Simulation summary

When AlMoMnW (F-43m) is calculated with LDA, the average DOS within approximately ±0.2 eV of the Fermi level is 1.064 states/eV per atom, the mean Fermi velocity ⟨v_F⟩ is 2.556 10⁵ m/s, the spin polarization near the Fermi level is -20.80 % and the largest atomic spin magnetic moment is 1.243 Bohr magnetons. Experiment gives unstrained NiSi2 (Fm-3m) a plasma energy of 4.6 eV (Drude fit to optical constants). When CaF2-type NiSi2 (+3% uniaxial strain along [110]) is calculated with GGA-PBEsol, the average DOS within approximately ±0.2 eV of the Fermi level is 0.296 states/eV per atom, the mean Fermi velocity ⟨v_F⟩ is 6.528 10⁵ m/s, the intraband plasma frequency ω_p (isotropic average) is 5.585 eV, the bulk resistivity × MFP, directional mean is 12.66 10⁻¹⁶ Ω m², the energy difference ΔE with respect to the unstrained lattice is 4.583 meV atom⁻¹ and the σ_uniaxial (tensile > 0) is 3.990 GPa. We ran SCAN+rVV10 on InPd (P6_3/mmc) and found that its average DOS within approximately ±0.2 eV of the Fermi level is 0.339 states/eV per atom and its mean Fermi velocity ⟨v_F⟩ is 9.080 10⁵ m/s. We ran r²SCAN on AlAg2Sr (R3m) and found that its average DOS within approximately ±0.2 eV of the Fermi level is 0.483 states/eV per atom, its mean Fermi velocity ⟨v_F⟩ is 7.016 10⁵ m/s, its intraband plasma frequency ω_p (isotropic average) is 5.665 eV, its in-plane Drude plasma frequency is 6.749 eV, its c-axis unscreened plasma energy is 2.278 eV and its bulk resistivity × MFP, directional mean is 13.32 10⁻¹⁶ Ω m². We ran r²SCAN on Al3AgTi2 (Cmmm) (+0.75% biaxial strain in the (010) plane) and found that its average DOS within approximately ±0.2 eV of the Fermi level is 0.460 states/eV per atom, its energy difference ΔE with respect to the unstrained lattice is 1.193 meV atom⁻¹ and its mean in-plane stress (negative in compression) is 1.534 GPa. We ran WC on Si2GeSn (P3m1) (-3% biaxial strain in the (10-10) plane) and found that its average DOS within approximately ±0.2 eV of the Fermi level is 0.158 states/eV per atom, its mean Fermi velocity ⟨v_F⟩ is 4.384 10⁵ m/s, its energy difference ΔE with respect to the unstrained lattice is 20.14 meV atom⁻¹ and its mean in-plane stress (negative in compression) is -4.473 GPa. We ran mTASK on Cd2PbZnSTe3 (Amm2) (on the lattice of Cd2HgZnSTe3) and found that its average DOS within approximately ±0.2 eV of the Fermi level is 0.170 states/eV per atom. We ran WC on ZnCuTiMg (F-43m) (at 10 GPa) and found that its average DOS within approximately ±0.2 eV of the Fermi level is 0.502 states/eV per atom and its mean Fermi velocity ⟨v_F⟩ is 4.295 10⁵ m/s. We ran GGA-PBEsol on ZrTiNi2Ge4 (P4mm) (at 5 GPa) and found that its average DOS within approximately ±0.2 eV of the Fermi level is 0.671 states/eV per atom. We ran GGA-PBEsol on GaZnBaSi2 (I-4m2) and found that its average DOS within approximately ±0.2 eV of the Fermi level is 0.219 states/eV per atom, its shear modulus (VRH average) is 40.00 GPa, its E_VRH is 99.90 GPa, its C11 is 97.41 GPa, its C12 is 57.99 GPa and its C13 is 41.53 GPa. We ran r²SCAN on Mo4W5 (I4/mmm) (-3% biaxial strain in the (100) plane) and found that its average DOS within approximately ±0.2 eV of the Fermi level is 0.483 states/eV per atom, its energy difference ΔE with respect to the unstrained lattice is 55.70 meV atom⁻¹ and its mean in-plane stress (negative in compression) is -19.28 GPa. We ran r²SCAN on CuAg3 (Pm-3m) and found that its average DOS within approximately ±0.2 eV of the Fermi level is 0.258 states/eV per atom, its intraband plasma frequency ω_p (isotropic average) is 8.727 eV and its bulk resistivity × MFP, directional mean is 8.645 10⁻¹⁶ Ω m². When NiAl4 (R-3m) is calculated with HSE, the average DOS within approximately ±0.2 eV of the Fermi level is 0.316 states/eV per atom. We ran r²SCAN on VMo3N4 (P-3m1) and found that its average DOS within approximately ±0.2 eV of the Fermi level is 0.405 states/eV per atom. We ran HSE on AuHf (P4/mmm) and found that its average DOS within approximately ±0.2 eV of the Fermi level is 0.776 states/eV per atom and its mean Fermi velocity ⟨v_F⟩ is 6.449 10⁵ m/s. When Ta2WCO2 (Amm2) is calculated with HISS+SOC, the average DOS within approximately ±0.2 eV of the Fermi level is 0.395 states/eV per atom. When NiRhMo (P6_3/mmc) is calculated with HSE, the average DOS within approximately ±0.2 eV of the Fermi level is 0.532 states/eV per atom, the spin polarization near the Fermi level is 20.76 % and the largest atomic spin magnetic moment is 0.666 Bohr magnetons. We ran optB88-vdW on RuB (Immm) and found that its average DOS within approximately ±0.2 eV of the Fermi level is 0.312 states/eV per atom and its mean Fermi velocity ⟨v_F⟩ is 6.144 10⁵ m/s. We ran LDA on InZn (P6_3/mmc) and found that its average DOS within approximately ±0.2 eV of the Fermi level is 0.292 states/eV per atom and its mean Fermi velocity ⟨v_F⟩ is 12.37 10⁵ m/s. We ran BLYP on MoB3 (R-3m) and found that its average DOS within approximately ±0.2 eV of the Fermi level is 0.129 states/eV per atom. We ran r²SCAN on AlCuGe (F-43m) and found that its average DOS within approximately ±0.2 eV of the Fermi level is 0.173 states/eV per atom and its mean Fermi velocity ⟨v_F⟩ is 7.430 10⁵ m/s. When L12 Ir3V (+3% uniaxial strain along [001], other dimensions held) is calculated with optB88-vdW, the average DOS within approximately ±0.2 eV of the Fermi level is 0.610 states/eV per atom, the mean Fermi velocity ⟨v_F⟩ is 4.516 10⁵ m/s, the energy difference ΔE with respect to the unstrained lattice is 19.59 meV atom⁻¹ and the σ_uniaxial (tensile > 0) is 14.42 GPa. When MoW2Zr2Ta (Amm2) is calculated with r²SCAN, the average DOS within approximately ±0.2 eV of the Fermi level is 0.997 states/eV per atom, the intraband plasma frequency ω_p (isotropic average) is 5.608 eV and the bulk resistivity × MFP, directional mean is 7.667 10⁻¹⁶ Ω m². When Ni4BC (P4/mmm) (on the lattice of Ag4BC) is calculated with HSE (remark: doubtful: the run may have ended in a false, metastable or unconverged electronic or spin state), the average DOS within approximately ±0.2 eV of the Fermi level is 0.236 states/eV per atom. When AuSrGe3 (I4mm) is calculated with r²SCAN, the average DOS within approximately ±0.2 eV of the Fermi level is 0.232 states/eV per atom. We ran MS0 on CuMg (Cmcm) and found that its average DOS within approximately ±0.2 eV of the Fermi level is 0.330 states/eV per atom and its mean Fermi velocity ⟨v_F⟩ is 9.575 10⁵ m/s. When CoRuZrSc (F-43m) is calculated with r²SCAN (remark: doubtful: a missing or small moment may come from starting with too little spin, or none), the average DOS within approximately ±0.2 eV of the Fermi level is 0.432 states/eV per atom and the mean Fermi velocity ⟨v_F⟩ is 3.565 10⁵ m/s. We ran HSE12+SOC on TiSi (P4/mmm) (on the lattice of TiAl) and found that its average DOS within approximately ±0.2 eV of the Fermi level is 0.379 states/eV per atom. When ZrSc4O4 (I4/m) (on the lattice of Sc4ZrN4) is calculated with r²SCAN, the average DOS within approximately ±0.2 eV of the Fermi level is 0.508 states/eV per atom. When TiMo3C2N2 (I4/mmm) is calculated with r2SCAN+SOC, the average DOS within approximately ±0.2 eV of the Fermi level is 0.585 states/eV per atom. We ran M06-SX on NiAs-type AlAs (P63/mmc) and found that its average DOS within approximately ±0.2 eV of the Fermi level is 0.118 states/eV per atom. We ran optB86b-vdW on MgCu3B (P63/mmc) and found that its average DOS within approximately ±0.2 eV of the Fermi level is 0.212 states/eV per atom.